DFT results

When CeRhIn5 (space group P4/mmm) is calculated with revPBE, the spin moment per Ce atom is 0.76 Bohr magnetons. In the lab, it shows an ordered moment of 0.8 μB (for Ce, approximate value).

We ran revPBE on CeNiC2 (space group Amm2) and found that its spin moment per Ce atom is 0.48 Bohr magnetons. In the lab, it shows an ordered moment of 0.25 μB (orthorhombic CeNiC2 type, for Ce, neutron diffraction).

We ran vdW-DF-cx on rock salt cerium(III) nitride and found that its spin moment per Ce atom is 0.00 Bohr magnetons.

When CeSn3 (space group Pm-3m) is calculated with rev-vdW-DF2, the spin moment per Ce atom is 0.72 Bohr magnetons.

When CeRu2Si2 (space group I4/mmm) is calculated with vdW-DF2, the spin moment per Ce atom is 0.87 Bohr magnetons.

We ran revTPSS on CeS (space group Fm-3m) and found that its spin moment per Ce atom is 0.00 Bohr magnetons. Experimentally, it has an ordered moment of 0.57 μB (for Ce).

When CeIn3 (space group Pm-3m) is calculated with HSE06, the spin moment per Ce atom is 1.02 Bohr magnetons. In the lab, it shows an ordered moment of 0.65 μB (AuCu3 type, for Ce).

When Ce3Ga3Ge2O10S3 (space group P-62c) is calculated with revPBE+D3, the spin moment per Ce atom is 0.93 Bohr magnetons.

When CeCoIn5 (space group P4/mmm) is calculated with GGA-PBE, the spin moment per Ce atom is 0.74 Bohr magnetons and the spin moment per Co atom is 0.02 Bohr magnetons.

When CeB4 (cerium tetraboride) (space group P4/mbm) is calculated with BEEF-vdW, the spin moment per Ce atom is 0.38 Bohr magnetons.

We ran HSEsol on CeB6 (space group Pm-3m) and found that its spin moment per Ce atom is 0.99 Bohr magnetons. Measurements on CeB6 (Pm-3m) find an ordered moment of 0.7 μB (CaB6 type, for Ce, 1.3 K).

When NaCeP2Se6 (space group P21/c) is calculated with r²SCAN0, the spin moment per Ce atom is 1.00 Bohr magnetons.

We ran HSE06+D3 on monazite cerous phosphate and found that its spin moment per Ce atom is 0.95 Bohr magnetons.

When CeCu2Si2 (space group I4/mmm) is calculated with GGA-PBEsol, the spin moment per Ce atom is 0.00 Bohr magnetons. In experiments on CeCu2Si2 (I4/mmm), the ordered moment is 0.1 μB (ThCr2Si2 type, for Ce, incommensurate spin-density-wave order, neutron diffraction).

We ran GGA-PBEsol on CeMoO4Cl (space group Pc) and found that its spin moment per Ce atom is 0.53 Bohr magnetons and its spin moment per Mo atom is 0.01 Bohr magnetons.

We ran optB88-vdW on CeSi (cerium monosilicide) (space group Pnma) and found that its spin moment per Ce atom is 0.76 Bohr magnetons.

We ran r²SCAN0 on CeVO4 (cerium(III) vanadate) (space group I41/amd) and found that its spin moment per Ce atom is 0.95 Bohr magnetons.

When Ce3Pd3Bi4 (space group I-43d) is calculated with SCAN, the spin moment per Ce atom is 0.00 Bohr magnetons.

We ran SCAN on C15 cerium dialuminide and found that its spin moment per Ce atom is 1.02 Bohr magnetons. Experimentally, CeAl2 (Fd-3m) has an ordered moment of 0.63 μB (for Ce, site-averaged ordered moment).

We ran AM05 on tetragonal CeC2 (space group I4/mmm) and found that its spin moment per Ce atom is 0.00 Bohr magnetons. In the lab, CeC2 (I4/mmm) shows an ordered moment of 1.74 μB (for Ce, at 5 K, by neutron diffraction, on a powder).

When filled skutterudite CeFe4P12 (space group Im-3) is calculated with r²SCAN-L, the spin moment per Ce atom is 0.00 Bohr magnetons.

We ran RPBE on CeNi2Al3 (space group P6/mmm) and found that its spin moment per Ce atom is 0.00 Bohr magnetons.

When CeRhAs (space group Pnma) is calculated with HSEsol, the spin moment per Ce atom is 0.96 Bohr magnetons.

When CeCo3B2 (space group P6/mmm) is calculated with r²SCANh, the spin moment per Ce atom is 0.66 Bohr magnetons and the spin moment per Co atom is 1.15 Bohr magnetons.

We ran rev-vdW-DF2 on CeIr2 (space group Fd-3m) and found that its spin moment per Ce atom is 0.00 Bohr magnetons.

We ran PBE0 on skutterudite CeOs4P12 and found that its spin moment per Ce atom is 0.89 Bohr magnetons.

When Ce6Si4S17 (space group P-1) is calculated with RPBE, the spin moment per Ce atom is 1.01 Bohr magnetons.

We ran vdW-DF3-opt2 on α-Ce3Al and found that its spin moment per Ce atom is 0.47 Bohr magnetons.

We ran rev-vdW-DF2 on CePt (space group Cmcm) and found that its spin moment per Ce atom is 0.55 Bohr magnetons.

We ran HSE06+D3 on Ce2O3 (space group P-3m1) and found that its spin moment per Ce atom is 0.92 Bohr magnetons.

When CsCeCdSe3 (space group Cmcm) is calculated with GGA-PBEsol, the spin moment per Ce atom is 0.97 Bohr magnetons.

When Ce7Ni3 (space group P63mc) is calculated with HSE06, the spin moment per Ce atom is 1.08 Bohr magnetons.